Relaxed structures from a DFT study of Ge (Fd-3m) with Ti on 0.781% of the Ge sites (3.4×10²⁰ cm⁻³); periodic array of neutral dopants, at the undoped r2SCAN lattice

They can include metastable forms, forms that only their symmetry keeps from distorting, and reference structures, such as a clean host or a free molecule. Many lattices were held, and may come from another functional.

A doped cell (127 Ge and 1 Ti atoms), relaxed in r2SCAN on the undoped crystal's lattice:
128
Lattice="0 11.353 11.353 11.353 0 11.353 11.353 11.353 0" pbc="T T T"
Ge 0.723 0.705 0.723
Ge 3.546 3.547 0.709
Ge 6.387 6.388 0.709
Ge 9.229 9.21 0.723
Ge 3.548 0.713 3.548
Ge 0.709 3.547 3.546
Ge 6.387 3.547 3.549
Ge 3.548 6.386 3.548
Ge 9.221 6.386 3.548
Ge 6.387 9.225 3.546
Ge 9.224 12.063 3.548
Ge 12.061 9.225 3.55
Ge 4.967 4.967 4.967
Ge 7.804 7.805 4.967
Ge 10.642 10.645 4.968
Ge 13.482 13.483 4.967
Ge 6.372 0.705 6.372
Ge 3.549 3.547 6.387
Ge 9.229 3.562 6.372
Ge 0.709 6.388 6.387
Ge 6.387 6.385 6.387
Ge 12.061 6.388 6.387
Ge 3.546 9.225 6.387
Ge 9.224 9.224 6.386
Ge 14.898 9.225 6.387
Ge 6.386 12.062 6.386
Ge 12.063 12.063 6.386
Ge 9.225 14.901 6.386
Ge 7.806 4.966 7.806
Ge 4.967 7.805 7.804
Ge 10.642 7.806 7.806
Ge 7.805 10.643 7.805
Ge 13.48 10.645 7.806
Ge 10.644 13.482 7.805
Ge 16.321 13.481 7.806
Ge 13.482 16.32 7.804
Ti 9.224 0.71 9.224
Ge 6.372 3.562 9.229
Ge 12.076 3.562 9.219
Ge 3.548 6.386 9.221
Ge 9.224 6.386 9.224
Ge 14.901 6.386 9.227
Ge 0.723 9.21 9.229
Ge 6.386 9.224 9.224
Ge 12.063 9.224 9.225
Ge 17.725 9.21 9.219
Ge 3.548 12.063 9.224
Ge 9.224 12.063 9.224
Ge 14.901 12.063 9.224
Ge 6.386 14.901 9.225
Ge 12.063 14.901 9.224
Ge 9.224 17.739 9.224
Ge 10.642 4.966 10.642
Ge 7.806 7.806 10.642
Ge 13.482 7.805 10.645
Ge 4.968 10.645 10.642
Ge 10.644 10.643 10.644
Ge 16.321 10.644 10.642
Ge 7.805 13.482 10.644
Ge 13.48 13.48 10.642
Ge 10.642 16.319 10.642
Ge 16.311 16.329 10.646
Ge 13.491 19.149 10.646
Ge 19.125 13.515 10.677
Ge 9.219 3.562 12.076
Ge 6.387 6.388 12.061
Ge 12.062 6.385 12.062
Ge 3.55 9.225 12.061
Ge 9.225 9.224 12.063
Ge 14.902 9.225 12.062
Ge 6.386 12.063 12.063
Ge 12.063 12.062 12.063
Ge 17.725 12.068 12.076
Ge 9.224 14.901 12.063
Ge 14.898 14.9 12.061
Ge 12.061 17.737 12.061
Ge 13.482 4.967 13.482
Ge 10.645 7.805 13.482
Ge 16.32 7.805 13.482
Ge 7.806 10.645 13.48
Ge 13.482 10.642 13.482
Ge 19.159 10.644 13.48
Ge 4.967 13.483 13.482
Ge 10.642 13.48 13.48
Ge 16.311 13.484 13.491
Ge 21.995 13.481 13.48
Ge 7.804 16.32 13.482
Ge 13.482 16.32 13.482
Ge 19.156 16.329 13.491
Ge 10.646 19.149 13.491
Ge 16.32 19.158 13.482
Ge 13.491 21.994 13.491
Ge 9.227 6.386 14.901
Ge 6.387 9.225 14.898
Ge 12.062 9.225 14.902
Ge 9.224 12.063 14.901
Ge 14.901 12.059 14.901
Ge 12.061 14.9 14.898
Ge 17.74 14.9 14.903
Ge 14.901 17.739 14.901
Ge 13.482 7.805 16.32
Ge 10.642 10.644 16.321
Ge 16.32 10.642 16.32
Ge 7.806 13.481 16.321
Ge 13.491 13.484 16.311
Ge 19.159 13.48 16.321
Ge 10.646 16.329 16.311
Ge 16.32 16.32 16.32
Ge 21.998 16.32 16.32
Ge 19.156 19.149 16.311
Ge 13.482 19.158 16.32
Ge 16.311 21.994 16.311
Ge 9.219 9.21 17.725
Ge 12.076 12.068 17.725
Ge 14.903 14.9 17.74
Ge 17.74 17.737 17.74
Ge 10.677 13.515 19.125
Ge 19.125 21.963 19.125
Ge 13.48 10.644 19.159
Ge 16.321 13.48 19.159
Ge 13.491 16.329 19.156
Ge 19.159 16.319 19.159
Ge 16.311 19.149 19.156
Ge 21.995 19.159 19.159
Ge 13.48 13.481 21.995
Ge 16.32 16.32 21.998
Ge 19.159 19.159 21.995
Ge 22.03 21.963 22.03
